## ordered W0.5Mo0.5SeTe [P3m1, no. 156]
HSE results
calculated widest gap near the Fermi level: 1.156 eV
calculated gap between filled and empty levels: 1.156 eV

## ordered Zr0.5Ti0.5O2 [P2/c, no. 13]
GGA-PBEsol results
shortest distance between two atoms: 1.916 Å

## wurtzite boron phosphide [P6_3mc, no. 186]
DFT-LDA results
lattice constant a: 3.158 Å
lattice constant c: 5.241 Å
density: 3.065 g/cm³
mean distance to the nearest neighbour: 1.939 Å
mean distance from P to its 4 nearest neighbours: 1.945 Å
lab value: BP (F-43m): density 2.9 g/cm³

## aluminum arsenide, slab model of the (110) surface, with a thickness of about 14 Å
PBE0@PBE results
calculated band gap: 2.08 eV

## CNNbTa [I-4m2, no. 119]
GGA-PBEsol results
remark: doubtful: the cell and its end members may not have kept one structure
energy of mixing from Nb2CN and Ta2CN in the P4/mmm structure: -7.071 meV/atom

## CoPd(11-20) slab [R-3m, no. 166], 6.6 Å thick
PET-OMat-S (machine-learned potential) results
surface energy: 1.69 J/m2

## ordered Ta0.5Nb0.5C(11-20) slab [R-3m, no. 166], 9.4 Å thick
GGA-PBEsol results
work function: 3.99 eV

## ordered Hg0.5Zn0.5Se0.5Te0.5(11-20) slab [R3m, no. 160], 6.5 Å thick
PBE+D3 results
ionization potential: 5.27 eV

## SnPtS2Se2, sheet
rev-vdW-DF2 results
ionization potential: 5.64 eV

## BBr2NY2 [Cm, no. 8], 2D sheet, 2-layer slab
PBE+D3(BJ) results
remark: doubtful
work function: 4.68 eV

## C2SiW(11-20) slab [P3m1, no. 156], 9.3 Å thick
GGA-PBE results
work function: 4.57 eV

## beta-AgI [P63mc]
PBE0 results
calculated widest gap near the Fermi level: 3.207 eV
calculated gap between filled and empty levels: 3.207 eV
lab value: band gap 2.8 eV

## WMoSi4 [Pmmn], (010) surface, 15.7 Å film
DFT-LDA results
remark: doubtful: it includes the strain energy of another functional's geometry
surface energy: 2.73 J/m2

## InGaAlAs3 [Imm2]
MACE-MPA-0 (machine-learned potential) results
lowest optical phonon at the zone centre (negative if imaginary): 62.62 cm⁻¹

## CCdSSi(11-20) slab [P3m1, no. 156], 10.0 Å thick
HSE results
calculated smallest direct gap: 1.984 eV

## M'-YTaO4 [P2/c], neutral Y-on-Ta antisite, 24-atom cell, from the pure elements
GGA-PBE results
formation energy: 4.14 eV

## nickel sesquioxide(0001) slab [R-3c, no. 167], 8.8 Å thick
r²SCAN results
magnetic moment: 0.40 μB/atom

## double perovskite strontium magnesium tungstate(100) slab [I4/m, no. 87], 11.1 Å thick
DFT-LDA results
electron affinity: 3.62 eV

## O12Sn3Sr4Zr [P4/m, no. 83]
SevenNet-0+D3(BJ) (machine-learned potential) results
formation energy: -2.64 eV/atom

## CNTiZr [R3m, no. 160], germanium dopant on a carbon site (GeC) (next to 3 Ti and 3 Zr), 1/8 substitution
PET-OMat-S (machine-learned potential) results
substitution energy: 3.27 eV

## Al2Ga3InP6 [P1, no. 1]
PET-OMAD-S (machine-learned potential) results
volume: 21.0 Å³/atom

## HfNiSi2 [Pmn21], (100) surface, 7.7 Å film
optB88-vdW results
work function: 4.34 eV

## Li [Im-3m]
GGA-PBEsol results
Drude plasma energy (mean over directions): 6.694 eV
resistivity times mean free path, ρλ (mean over directions): 9.486 10⁻¹⁶ Ω m²
density of states within about 0.4 eV of the Fermi level: 0.491 states/eV per atom
lab value: plasma energy 6.4 eV (Drude fit to optical data)

## O4RuTi(010) slab [Cmmm, no. 65], 13.3 Å thick
PET-OMat-S (machine-learned potential) results
surface energy: 0.49 J/m2